How well do first-principles methods describe wurtzite ZnSe (P63mc)?

### Lattice constant c
| source | value | notes |
|---|---|---|
| measured | 6.55 Å | wurtzite |
| measured | 6.54 Å | wurtzite |
| PBEsol | 6.539 Å | calculated |
| PBE+D3(BJ) | 6.56 Å | calculated |
| LDA | 6.447 Å | calculated |
| HSE06 | 6.605 Å | calculated |
| r2SCAN | 6.571 Å | calculated |
| r²SCAN+D3(BJ) | 6.536 Å | calculated |
| PBE | 6.652 Å | calculated |

### Density
| source | value | notes |
|---|---|---|
| measured | 5.26 g/cm³ | wurtzite, 300 K |
| measured | 5.266 g/cm³ | wurtzite |
| PBE | 5.073 g/cm³ | calculated |
| r²SCAN+rVV10 | 5.34 g/cm³ | calculated |
| r2SCAN | 5.267 g/cm³ | calculated |
| LDA | 5.55 g/cm³ | calculated |
| r²SCAN+D3(BJ) | 5.356 g/cm³ | calculated |
| r²SCANh | 5.27 g/cm³ | calculated |
| HSE06 | 5.17 g/cm³ | calculated |
| PBEsol | 5.345 g/cm³ | calculated |
| PBE+D3(BJ) | 5.309 g/cm³ | calculated |

### Band gap
| source | value | notes |
|---|---|---|
| measured | 2.8 eV | wurtzite, 300 K, direct |
| LDA | 1.25 eV | calculated |
| revPBE | 1.48 eV | calculated |
| HSE06 | 2.47 eV | calculated |
| DD-RSH-CAM with spin-orbit coupling | 2.97 eV | calculated |
| vdW-DF-cx | 1.40 eV | calculated |
| GW (G0W0@PBEsol) | 2.37 eV | calculated |
| EV93 | 2.02 eV | calculated |
| GW (G0W0@HSE06) | 2.88 eV | calculated |
| PBE | 1.20 eV | calculated |
| mBJ | 2.92 eV | calculated |
| LDA (VWN) | 1.07 eV | calculated |
| GW (G0W0@r²SCAN) | 2.77 eV | calculated |
| PBEsol+U | 1.39 eV | calculated |
| PBEsol | 1.27 eV | calculated |

### Melting point
| source | value | notes |
|---|---|---|
| measured | 1793 K | wurtzite |
| measured | 1526 °C, or 1799 K | wurtzite, congruent |
| measured | 1515 °C, or 1788 K | hexagonal |
| measured | 1522 °C, or 1795 K | wurtzite, congruent, DTA |
| r2SCAN | 1628 K | calculated |

### Volume
| source | value | notes |
|---|---|---|
| measured | 22.39 Å³/atom | diffraction |
| the RPA on the volume (on PBEsol's orbitals) | 22.85 Å³/atom | calculated |
| optB88-vdW | 24.05 Å³/atom | calculated |
| r²SCANh | 22.76 Å³/atom | calculated |
| BLYP+D3 | 23.36 Å³/atom | calculated |
| LDA | 21.68 Å³/atom | calculated |
| HSE06 | 23.2 Å³/atom | calculated |
| vdW-DF-cx | 23.3 Å³/atom | calculated |
| PBE+D3(BJ) | 22.78 Å³/atom | calculated |
| r²SCAN+D3(BJ) | 22.25 Å³/atom | calculated |
| PBEsol | 22.39 Å³/atom | calculated |
| PBE | 23.62 Å³/atom | calculated |
| BLYP | 25.06 Å³/atom | calculated |
| MS2 | 22.59 Å³/atom | calculated |
| PET-MAD-S 1.6 (machine-learned potential) | 22.78 Å³/atom | calculated |

### Lattice constant a
| source | value | notes |
|---|---|---|
| measured | 4 Å | hexagonal |
| r2SCAN | 3.999 Å | calculated |
| PBE | 4.05 Å | calculated |
| PBEsol | 3.979 Å | calculated |
| HSE06 | 4.026 Å | calculated |
| LDA | 3.92 Å | calculated |
| r²SCAN+D3(BJ) | 3.977 Å | calculated |
| PBE+D3(BJ) | 3.987 Å | calculated |